r2SCAN+U+rVV10 gives FeWBr$_{3}$Cl$_{3}$ [Pmma] a mean atomic volume of 27 Å³/atom.

r2SCAN+rVV10 predicts that ScPS4 [C2/c] has a mean atomic volume of 24 Å³/atom.

r2SCAN+U+rVV10 gives MgGeTeO$_{6}$ [P312] a mean atomic volume of 11 Å³/atom.

r2SCAN+rVV10 predicts that Cs$_{8}$CrO$_{5}$(N$_{3}$)$_{3}$F [P1] has a mean atomic volume of 23 Å³/atom.

r2SCAN meta-GGA gives V$_{2}$C$_{18}$SbTe$_{3}$ [P$\bar{3}$m1] a mean atomic volume of 15 Å³/atom.

r2SCANh predicts that Be$_{2}$C [P6$_{3}$mc] has a mean atomic volume of 7 Å³/atom. Experiment gives Be2C (Fm-3m) a volume of 6.77 Å³/atom (diffraction).

r2SCAN+rVV10 gives Pd$_{2}$S [I$\bar{4}$2d] a mean atomic volume of 16 Å³/atom.

r2SCAN+rVV10 predicts that HfTa$_{2}$O$_{7}$ [P2$_{1}$/c] has a mean atomic volume of 12 Å³/atom.

r2SCAN meta-GGA gives GdVB$_{4}$ [P6/mmm] a mean atomic volume of 10 Å³/atom.

r2SCAN meta-GGA predicts that ZrO [P63/mcm] (no spin) has a mean atomic volume of 13 Å³/atom. Measurements on ZrO (Fm-3m) find a volume of 12.33 Å³/atom (diffraction).

r2SCAN+rVV10 gives AlTaWO$_{7}$ [Pnna] a mean atomic volume of 11 Å³/atom.

r2SCAN+rVV10 gives Sb2B3N3TeI [R32] a mean atomic volume of 21 Å³/atom.

r2SCAN+rVV10 predicts that BiScTe$_{3}$ [P4/nmm] has a mean atomic volume of 30 Å³/atom.

r2SCAN+U predicts that CaCu$_{3}$MnTc$_{3}$O$_{12}$ [R$\bar{3}$] has a mean atomic volume of 10 Å³/atom.

r2SCAN meta-GGA gives BaMn2N2 [C2/c] a mean atomic volume of 15 Å³/atom.

r2SCAN meta-GGA predicts that BaSrGa$_{2}$Se$_{5}$ [Pbca] has a mean atomic volume of 28 Å³/atom.

r2SCAN meta-GGA gives InW$_{2}$N$_{5}$ [Cmcm] a mean atomic volume of 13 Å³/atom.

r2SCAN+rVV10 gives YBiIrSe5 [P21/m] a mean atomic volume of 26 Å³/atom.

r2SCAN meta-GGA gives NbMo$_{4}$N$_{3}$ [C2/m] a mean atomic volume of 12 Å³/atom.

r2SCAN+rVV10 gives zincblende MgS a mean atomic volume of 22 Å³/atom. In the lab, MgS (Fm-3m) shows a volume of 17.61 Å³/atom (diffraction).

HSE06+D3 predicts that ScSnSbS5 [P21/m] has a mean atomic volume of 22 Å³/atom.

r2SCAN meta-GGA gives ScNbV$_{4}$In$_{2}$ [P4/mmm] a mean atomic volume of 18 Å³/atom.

r2SCAN+rVV10 predicts that Au$_{3}$SbSe$_{4}$ [P2/c] has a mean atomic volume of 27 Å³/atom.

r2SCAN+rVV10 predicts that ZrSe4 [P4/nbm] has a mean atomic volume of 24 Å³/atom.

r2SCAN+rVV10 gives BaSb$_{2}$ [P2$_{1}$/m] a mean atomic volume of 35 Å³/atom.

r2SCAN meta-GGA predicts that NaRh2NbO6 [P-31m] has a mean atomic volume of 14 Å³/atom.

r2SCAN meta-GGA gives Sc2VN3 [Immm] a mean atomic volume of 10 Å³/atom.

r2SCAN meta-GGA predicts that Ta$_{3}$N$_{2}$ [P6$_{3}$/mmc] has a mean atomic volume of 12 Å³/atom.

r2SCAN+rVV10 predicts that MoNSeO$_{7}$ [P$\bar{1}$] has a mean atomic volume of 14 Å³/atom.

r2SCANh gives NaTlRhMo2O3(PO4)3 [P21/m] a mean atomic volume of 13 Å³/atom.

r2SCAN+rVV10 predicts that CuZnCoFeS$_{4}$ [Pc] has a mean atomic volume of 18 Å³/atom.

r2SCAN meta-GGA gives AuBO$_{2}$ [P2$_{1}$] a mean atomic volume of 11 Å³/atom.